DFT results

formula & space group & system & functional & remark & result & observed \\
\hline
GeSiS₃ & #14 & F_S, 4e Wyckoff site, (x, y, z) = (0.05, 0.66, 0.9) & r2SCAN+rVV10 with HSE06 band edges & further charges may be stable & (+/-) charge transition level above the VBM 1.98 eV; (+/-) charge transition level below the CBM 0.92 eV & - \\
r-boron monosulfide & #166 & neutral V_S, sulfur-rich environment & r2SCAN+rVV10 & - & formation energy 4.49 eV & - \\
RhSeBr & C2/m & - & r2SCAN+rVV10 & - & nearest-neighbour Rh–Se distance 2.42 Å; nearest-neighbour Rh–Br distance 2.61 Å & - \\
(101̄2)-oriented zinc telluride surface & #181 & terminated by ZnTe over ZnTe and ZnTe, from the bulk band edges & DFT-HSE06 & - & electron affinity (EA) 4.11 eV & ZnTe (F-43m): electron affinity = 3.53 eV \\
lanthanum fluorocarbonate & #189 & V_O, Wyckoff position 3g (0.42, 0, 0.5) & DFT-HSE06 & The perfect crystal gains by a distortion that a defect or a carrier set off in another calculation, so it is probably unstable at 0 K, and these numbers are for the undistorted form & (2+/+) charge transition level above the VBM 2.75 eV; (2+/+) charge transition level below the CBM 4.09 eV; (+/0) charge transition level above the VBM 2.89 eV; (+/0) charge transition level below the CBM 3.95 eV; (0/-) charge transition level above the VBM 5.81 eV; (0/-) charge transition level below the CBM 1.03 eV & - \\
CaGe3Br8 & R-3m & - & r2SCAN+rVV10 & - & area-normalized exfoliation energy 11.7 meV/Å²; per-atom exfoliation energy 55 meV/atom; ionization potential (IP) of the isolated layer 6.79 eV; monolayer electron affinity 3.91 eV & - \\
copper germanium sulfide & #44 & - & DFT-r2SCAN & - & enthalpy of formation -0.41 eV/atom & Cu2GeS3 (Cc): formation enthalpy = -226 kJ/mol (298 K, EMF) \\
LaSi2P6 & Cmc21 & (130) surface, ending in P (out of LaSiP2) over P, 3 P, LaSiP (out of LaSiP2) and LaSiP & DFT-r2SCAN & - & energy of occupied surface states above the valence band maximum 0.27 eV; unoccupied surface-state position below the conduction band edge 0.13 eV; isotropic part of the surface stress tensor (positive for tension) 0.4 N/m & - \\